Calculated properties

1. AlB2-type ZrB2: LDA volume per atom 9.9 Å³/atom; vs observed: volume = 10.18 Å³/atom (diffraction)
2. hexagonal Ba3 Ir2 Mg1 O9 (P63/mmc): r2SCAN E_f -2.15 eV/atom
3. monoclinic Cu3 Ga1 O6 (C2/m): r2SCAN density 5.34 g/cm³, E_coh 3.97 eV/atom
4. D019 WIr3 (P63/mmc): r2SCAN+rVV10 density 22.04 g/cm³, E_hull (compound itself excluded from the hull) -67 meV per atom, E_coh 8.17 eV/atom, DOS at EF 0.49 per eV per atom
5. monoclinic Bi1 Lu1 O6 Sr2 (P21/c), no spin: r2SCAN density 7.50 g/cm³, E_coh 5.40 eV/atom
6. tetragonal Ag1 Mg2 Rh1 (P4/mmm): r2SCAN+rVV10 net magnetic moment μ 0.00 μB/atom
7. Al1 As1: r2SCANh E_f -0.66 eV/atom; vs observed: formation enthalpy = -116.3 kJ/mol (298.15 K)
8. BaY2Se4 (Pnma): r2SCAN electronic contribution to the dielectric constant from r2SCAN 6.11
9. tetragonal Cs1 F8 Li1 U1 (I-4): r2SCAN E_f -3.39 eV/atom
10. Mg2Sn2(SO4)5(SeO4) (P1): r2SCANh net magnetic moment μ 0.00 μB/atom
11. orthorhombic Au2 Bi1 Ca2 (Cmmm): r2SCAN+rVV10 rigidity modulus 23 GPa, elastic modulus 62 GPa
12. La2BiN (P21/m), no spin: r2SCAN volume per atom 27.9 Å³/atom
13. tetragonal Cu1 In1 Mg2 Se4 (I-42m): DD-r2SCANH with spin-orbit coupling calculated Eg 2.09 eV
14. Ca7Mo4O19 (C2/m): HSE06 calculated Eg 3.32 eV
15. trigonal Mg5 Zn6 (P3m1): r2SCAN net magnetic moment μ 0.00 μB/atom
16. monoclinic Ba1 In3 Pt2 (C2/m), neutral vacant In site: r2SCAN ΔM_tot per vacancy 0.00 μ_B